According to PET-MAD-S 1.6 (machine-learned potential), rhombohedral Sr3CaPt6Zn2 in R3m, no. 160 has a volume of 20 A^3/atom.
At the PET-MAD-S 1.6+D3(BJ) (machine-learned potential) level, SrHfO3 in Cmcm (-1% biaxial strain in the (001) plane) shows a volume of 13 A^3/atom.
According to PBEsol+U, Mg2Zn3O5 in Imm2 has a volume of 11 A^3/atom.
According to hybrid DFT (HSE06), tetragonal Mn3NiAs in P-4m2, no. 115 has a volume of 20 A^3/atom.
At the mBEEF level, hexagonal YScCS in P63mc, no. 186 shows a volume of 17 A^3/atom.
According to vdW-DF2, stannite Ag2ZnGeS4 has a volume of 24 A^3/atom.
According to DFT-PBEsol, CaBiS2Br in C2/m (+2% biaxial strain in the (010) plane) has a volume of 27 A^3/atom.
According to hybrid DFT (HSE06), cubic Mn2CoSn in F-43m, no. 216 (+2% (111) biaxial strain) has a volume of 16 A^3/atom.
According to hybrid DFT (HSE06), open-framework Si (Si24) (-1% (010) biaxial strain) has a volume of 21 A^3/atom. Experiment gives unstrained Si (Fd-3m) a volume of 20.02 Å³/atom (diffraction).
According to DFT-PBEsol, Mg2CuGaSe4 in I-42m (+2.4% uniaxial strain along [110]) has a volume of 24 A^3/atom.
According to PBEsol+D3, orthorhombic SrCaSnO4 in Pmc21, no. 26 has a volume of 14 A^3/atom.
According to MACE-MPA-0+D3(BJ) (machine-learned potential), rhombohedral TiSn2S3Se3 in R3, no. 146 has a volume of 22 A^3/atom.
At the hybrid DFT (HSE06) level, tetragonal MgCoGe in P4/nmm, no. 129 shows a volume of 15 A^3/atom.
At the DFT (r2SCAN) level, antifluorite Li2S in Fm-3m shows a volume of 15 A^3/atom. Experiment gives it a volume of 15.62 Å³/atom (diffraction).
At the rVV10 level, orthorhombic GaCl in Cmcm, no. 63 shows a volume of 26 A^3/atom.
According to PET-OMat-S (machine-learned potential), BeCd4SSe4 in R3m has a volume of 27 A^3/atom.
At the PET-OMAD-S (machine-learned potential) level, monoclinic AgZnVS2O2 in C2, no. 5 shows a volume of 18 A^3/atom.
At the PET-OMAD-S (machine-learned potential) level, tetragonal Au2AgZn in P4/mmm, no. 123 (at a pressure of 4 GPa) shows a volume of 16 A^3/atom.
According to DFT-PBEsol, orthorhombic MgCd2Zn2O5 in Imm2, no. 44 has a volume of 13 A^3/atom.
According to PET-MAD-S 1.6 (machine-learned potential), rhombohedral Pb2Cd2S3Se in R-3m, no. 166 has a volume of 24 A^3/atom.
At the hybrid DFT (HSE06) level, hexagonal Mg3ZnNi2In3 in P-62m, no. 189 shows a volume of 18 A^3/atom.
According to hybrid DFT (HSE06), hexagonal HfTiP in P-62m, no. 189 has a volume of 16 A^3/atom.
At the DFT (r2SCAN) level, Ti5Rh in P4/mmm shows a volume of 16 A^3/atom.
At the SevenNet-0 (machine-learned potential) level, Zr2N in P-31m shows a volume of 16 A^3/atom.
At the hybrid DFT (HSE06) level, CoPd3Si8 in Pm-3m shows a volume of 15 A^3/atom.
At the DFT-PBEsol level, tetragonal LiYS2 in I41/amd, no. 141 (+1.6% (001) biaxial strain) shows a volume of 20 A^3/atom.
At the SevenNet-l3i5 (machine-learned potential) level, monoclinic NiPtCu8 in P2/m, no. 10 shows a volume of 12 A^3/atom.
At the DFT (r2SCAN) level, cubic HfS2 in Fd-3m, no. 227 shows a volume of 23 A^3/atom.
According to BEEF-vdW, tetragonal PdNiSn in P4/nmm, no. 129 has a volume of 17 A^3/atom.
At the PET-OMat-S (machine-learned potential) level, La2CuBiS5 in Ima2 shows a volume of 22 A^3/atom.
At the hybrid DFT (HSE06) level, CuAgZnSiSTe3 in P1 shows a volume of 26 A^3/atom.
At the DFT (r2SCAN) level, hexagonal KAlPH in P63mc, no. 186 shows a volume of 20 A^3/atom.